Gd3(BO3)S3 (P-1): calculated and measured properties

Volume: calculated: DFT (r2SCAN) 16.94 Å³/atom; DFT (PBE) 17.16 Å³/atom | expt.: 16.86 Å³/atom (293 K, diffraction)